Calculated properties

According to r2SCAN+rVV10, SnCdAg₂Se₂S₂ in #4 has a bulk elastic modulus of 54 GPa.
At the r2SCAN+rVV10, against HSE06's band edges level, As on Se's site in sulvanite-type Cu3TaSe4 in P-43m shows a donor energy level below the bottom of the conduction band of 2.19 eV.
At the r²SCAN level, Ti3Sb in Pm-3n shows an atomic volume of 17.9 Å³ per atom. As measured, it has a volume of 17.76 Å³/atom (diffraction).
According to r2SCANh, Ti₇ScLu₁₅GeO₄₀ in #1 has a density of 7.00 g/cc and a signed distance to the hull of all other phases (positive above) of 83 meV/atom.
According to r2SCAN+rVV10, a (110)-oriented ordered AgGa₀.₅Al₀.₅Te₂ surface in #82 (remark: perhaps lowered by a distortion) has a specific surface energy of 0.59 J/m².
At the r²SCAN level, In₂AgZrTh₄ in #140 shows a signed distance to the hull of all other phases (positive above) of 42 meV/atom and an electronic DOS g(EF) of 1.11 per eV per atom.
At the r²SCAN level, Ir₂Ru₆V in #63 shows an E_form of -0.15 eV atom⁻¹.
At the r²SCAN level, Mo₂KO₄ in #15 (face: (1 1 -2)) shows a Wulff area ratio A_{hkl}/A_total for the dominant form of 53 % and a Wadell sphericity of the Wulff polyhedron of 0.76.
According to r²SCAN, OsAgO₃ in #167 has a bulk elastic modulus of 221 GPa.
According to r²SCAN, ilmenite-type magnesium metagermanate has a density of 4.96 g/cc and a cohesive energy of 5.16 eV atom⁻¹. Experimentally, it has a density of 4.97 g/cm³ (ilmenite).
At the r2SCAN+U level, WAuSbO₆ in #5 shows a calculated minimum direct energy gap of 1.05 eV.
At the r²SCAN level, a (112)-oriented Al₂InScO₆ surface in #33 shows a specific surface energy of 1.45 J/m².
At the PBEsol level, YBO3 in R-3c shows a modulus of rigidity of 57 GPa and a Young's modulus of 150 GPa.
At the r²SCAN level, a neutral Ti vacancy in BiTiRuO6 in P312 (Ti-rich) shows an E_f of 11.81 eV.
According to r²SCAN, inverse spinel nickel ferrite in #74 has a maximum local moment m_max of 3.82 μ_B, a saturation magnetisation μ_0M_s of 0.33 T and an energetic preference for ferromagnetism over the lowest-lying alternative ordering of -299 meV per magnetic atom. In the lab, NiFe2O4 (inverse spinel, Fd-3m) shows an ordered moment of 4.73 μB (for Fe, octahedral B site, neutron diffraction). In the lab, NiFe2O4 (trevorite, Fd-3m) shows a saturation magnetisation of 0.339 T.
According to r²SCAN, In2O3 in Pbcn has a modulus of rigidity of 75 GPa and a Young's modulus of 198 GPa. In experiments on In2O3 (phase not stated), the Young's modulus is 160.03 GPa (film, 298 K, crystallised by plasma bombardment at -800 V bias, on glass, 30 nm indentation depth, nanoindentation).